DFT results

BaRaPdO$_{3}$ (C2/c) was studied in PET-MAD-S 1.6 (machine-learned potential), where its VRH shear modulus G equals 43.04 GPa, its Young's modulus E in the Hill approximation equals 111.1 GPa, its highest zone-center phonon frequency of the computed cell equals 555.5 1/cm, its VRH Poisson's ratio equals 0.291, its isotropic aggregate V$_{P}$ equals 4.279 km s⁻¹ and its v$_{t}$ (polycrystal) equals 2.323 km s⁻¹.

Within PBE0-1/3, LiLaTe$_{2}$ (R$\bar{3}$m) is found to have a computed bandgap energy of 2.65 eV.

Within MACE-MPA-0 (machine-learned potential), ScZrTi$_{2}$Bi$_{2}$ (I4mm) is found to have a bulk elastic modulus of 87 GPa.

BeZn$_{3}$Te$_{4}$ (P$\bar{4}$3m) (+3% isotropic strain within the (001) plane) was studied in r²SCAN, where its wavenumber of the lowest-lying optical phonon at the Brillouin zone centre (negative if imaginary) equals 60.98 1/cm, its ε$_{∞}$ (isotropic average) equals 7.644 and its polarization-averaged long-wavelength refractive index equals 2.765.

HfPtPd$_{2}$ (P4/mmm) was studied in MACE-MPA-0 (machine-learned potential), where its V/N equals 16.2 Å3/atom.

Within MN15-L, D03 trimanganese silicide (under uniaxial strain of -1.2% in the [001] direction) is found to have a computed bandgap energy of 0.00 eV. Measurements on unstrained Mn3Si (Fm-3m) find a band gap of 0 eV (a metal, no gap).

α-quartz silica (P3$_{2}$21) (+1% isotropic strain within the (0001) plane) was studied in PBEsol, where its V/N equals 13.1 Å3/atom. As measured, unstrained SiO2 (P3221) has a volume of 12.55 Å³/atom (diffraction).

ZnGeN$_{2}$ (zinc germanium nitride) (R3m) was studied in r²SCAN+D3(BJ), where its lattice parameter a equals 3.173 Å, its lattice constant c equals 15.77 Å, its volumetric mass density equals 6.017 g cm⁻³ and its average nearest-neighbor distance equals 1.866 Å.